Computed values

Compound  Space group  measured  Theory  Result
AsLa₄PSb₂  P2/m  -  r2SCAN meta-GGA  lattice parameter a 7.751 Å; b 4.475 Å; lattice parameter c 7.809 Å; crystal density 5.880 g/cm3; average nearest-neighbor distance 3.132 Å; cell angle beta (conventional cell) 109.3 °
B₂F₂O₃Sn  P31m  a = 4.507 Å (single crystal, single-crystal X-ray diffraction)  r²SCAN+rVV10  lattice parameter a 4.497 Å; lattice parameter c 4.670 Å; crystal density 4.596 g/cm3; average nearest-neighbor distance 1.545 Å